HSE06 gives the V_As× defect (site 2 of 3) in Ga2AlAs3 [Cc, #9] (simulation box of 48 atoms) a calculated widest gap near the Fermi level of 0.711 eV and a calculated gap between filled and empty levels of 0.000 eV.
HSE06 gives TlCuS [P4/nmm] a calculated widest gap near the Fermi level of 0.644 eV and a calculated gap between filled and empty levels of 0.644 eV.
Experimentally, Zn2SiO4 (willemite, R-3) has a band gap of 5.4 eV. LDA predicts that Zn2SiO4-V has a calculated widest gap near the Fermi level of 2.495 eV and a calculated gap between filled and empty levels of 2.495 eV.
Experiment gives undoped TaNO (P21/c) a band gap of 2.5 eV (approximate value). N12 gives the Au_Ta defect in beta-TaNO (site fraction 1/8) a calculated widest gap near the Fermi level of 0.807 eV and a calculated gap between filled and empty levels of 0.807 eV.
r2SCANh gives BaAu2SnS4 [C2221, #20] a calculated widest gap near the Fermi level of 1.753 eV and a calculated gap between filled and empty levels of 1.753 eV.
DD-RSH-CAM gives the Hg_Zn defect (next to 4 S) in Zn4S3Te [P-4m2, #115] (site fraction 1/16) a calculated widest gap near the Fermi level of 2.314 eV and a calculated gap between filled and empty levels of 2.314 eV.
HLE17 predicts that Rb2Te5 [C2/m, #12] has a calculated widest gap near the Fermi level of 0.707 eV and a calculated gap between filled and empty levels of 0.707 eV.
SOGGA11-X gives Cd3HgSeTe3 [P1] a calculated widest gap near the Fermi level of 2.502 eV and a calculated gap between filled and empty levels of 2.502 eV.
HISS gives the V_Te× defect in Mo2SSe2Te [R3m, #160] (simulation box of 24 atoms) a calculated widest gap near the Fermi level of 0.728 eV and a calculated gap between filled and empty levels of 0.728 eV.
HSE06 gives Re substituting for Si (site 3 of 3) in HP2-SiS2 [P21/c] (1 in 12) a calculated widest gap near the Fermi level of 1.682 eV, a calculated gap between filled and empty levels of 1.682 eV, a net spin moment of the cell of 1 μB and a largest spin moment on one atom of 0.562 μB.
HSE06 predicts that Sb substituting for Sn in Li2HgSnTe4 [I-42m] (1 in 4) has a calculated widest gap near the Fermi level of 0.567 eV and a calculated gap between filled and empty levels of 0.000 eV.
HSE06 predicts that the Sn_Sb defect in CdAlSbSe [R3m, #160] (site fraction 1/16) (remark: doubtful: the k-mesh, or the interpolation on it, may be too coarse) has a calculated widest gap near the Fermi level of 0.729 eV, a net spin moment of the cell of 1 μB and a largest spin moment on one atom of 0.144 μB.
HSE06 gives the V_Al× defect (site 7 of 7) in InAl7P5As3 [Cm, #8] (simulation box of 32 atoms) (remark: doubtful: the cell, or its vacuum, may be too small for this result) a calculated widest gap near the Fermi level of 1.105 eV, a calculated gap between filled and empty levels of 0.791 eV and a largest spin moment on one atom of 0.263 μB.
r2SCAN gives the Ga_Ti defect in pyrochlore Lu2Ti2O7 (site fraction 1/8) a calculated widest gap near the Fermi level of 3.011 eV and a calculated gap between filled and empty levels of 0.000 eV.
GW (G0W0@r2SCAN) predicts that Cu2InGaS4 [I-42m, #121] has a calculated widest gap near the Fermi level of 0.940 eV and a calculated gap between filled and empty levels of 0.940 eV.
As measured, SnO2 (Pbcn) has a band gap of 3.74 eV (film, optical transmission). r2SCAN+SOC gives α-PbO2-type SnO2 a calculated widest gap near the Fermi level of 2.079 eV and a calculated gap between filled and empty levels of 2.079 eV.
HSEsol predicts that the P_S defect (next to 1 Mg and 3 Y) in Mg2Y3CrS8 [R-3m, #166] (site fraction 1/16) (remark: doubtful: the moment doesn't fit the electron count, so bands are partly filled on this k-mesh) has a calculated widest gap near the Fermi level of 1.112 eV, a calculated gap between filled and empty levels of 0.000 eV, a net spin moment of the cell of 6 μB and a largest spin moment on one atom of 3.070 μB.
r2SCAN+D3(BJ) gives the I_S defect (site 2 of 3) in Ga5Al3Se5S3 [P3m1, #156] (11.1% I substitution) a calculated widest gap near the Fermi level of 1.272 eV and a calculated gap between filled and empty levels of 0.000 eV.
As measured, MgGeP2 (sphalerite, F-43m) has a band gap of 2.0 eV. TPSS gives chalcopyrite MgGeP2 a calculated widest gap near the Fermi level of 1.496 eV and a calculated gap between filled and empty levels of 1.496 eV.
TASK predicts that the P_O defect (site 2 of 2) in NaZnSO4F [C2/c, #15] (site fraction 1/16) (remark: doubtful) has a calculated widest gap near the Fermi level of 3.006 eV.
PBEsol gives the V_N× defect in YInAl2N4 [I-4, #82] (simulation box of 40 atoms) a calculated widest gap near the Fermi level of 1.215 eV and a calculated gap between filled and empty levels of 0.139 eV.
Experimentally, Si0.8C0.2 (alloy, amorphous) has a band gap of 2.0 eV (film, plasma-deposited from SiH4 and C2H4). HSE06 predicts that the P_Si defect (site 4 of 5) in Si4C [C2, #5] (site fraction 1/32) has a calculated widest gap near the Fermi level of 0.948 eV and a calculated gap between filled and empty levels of 0.000 eV.
Experiment gives undoped BeTe (F-43m) a band gap of 2.8 eV (indirect). HSE06 gives the Pt_Be defect in B3 BeTe (site fraction 1/16) (remark: doubtful: the run may have ended in a false, metastable or unconverged electronic or spin state) a calculated widest gap near the Fermi level of 1.946 eV and a calculated gap between filled and empty levels of 0.000 eV.
In experiments on MgCu2SiS4 (Pmn21), the band gap is 3.2 eV (powder, UV/Vis/NIR diffuse reflectance). PBEsol predicts that MgCu2SiS4 [I-42m, #121] has a calculated widest gap near the Fermi level of 1.643 eV and a calculated gap between filled and empty levels of 1.643 eV.
MN15 predicts that SrCuF4 [I4/mcm, #140] (remark: doubtful) has a calculated widest gap near the Fermi level of 6.783 eV.
Measurements on Si0.5Ge0.5 (alloy, amorphous) find an optical gap of 1.45 eV (film, hydrogenated a-Si,Ge:H, about 50 at.% Ge, glow discharge, Tauc plot). LDA gives zinc-blende SiGe [F-43m, #216] a calculated widest gap near the Fermi level of 0.469 eV and a calculated gap between filled and empty levels of 0.469 eV.
HSE06 predicts that the V_S× defect in MoSTe [P-6m2, #187] (simulation box of 54 atoms) has a calculated widest gap near the Fermi level of 0.601 eV, a calculated gap between filled and empty levels of 0.000 eV, a net spin moment of the cell of 4 μB and a largest spin moment on one atom of 1.047 μB.
Experimentally, undoped Cu2ZnGeS4 (wurtz-stannite, Pmn21) has a band gap of 2.25 eV (direct). r2SCAN+D3(BJ)-ATM gives Si substituting for Ge in wurtzite-stannite Cu2ZnGeS4 [Pmn21] (1 in 4) a calculated widest gap near the Fermi level of 1.111 eV and a calculated gap between filled and empty levels of 1.111 eV.
LDA predicts that Bi substituting for Te in Fr2ZnTe2 [C2/c] (1 in 12) has a calculated widest gap near the Fermi level of 0.960 eV and a calculated gap between filled and empty levels of 0.104 eV.
In the lab, undoped LaSF (P4/nmm) shows a band gap of 2.8 eV (optical absorption edge). RS-DDH predicts that the Cl_F defect in LaSF [P-6m2, #187] (site fraction 1/18) has a calculated widest gap near the Fermi level of 2.852 eV and a calculated gap between filled and empty levels of 2.852 eV.
HISS predicts that huntite-type TmAl3B4O12 (remark: doubtful) has a calculated widest gap near the Fermi level of 5.729 eV.
HSE06 predicts that the V_S× defect in Zn3STe2 [P63mc, #186] (simulation box of 36 atoms) has a calculated widest gap near the Fermi level of 1.468 eV and a calculated gap between filled and empty levels of 1.468 eV.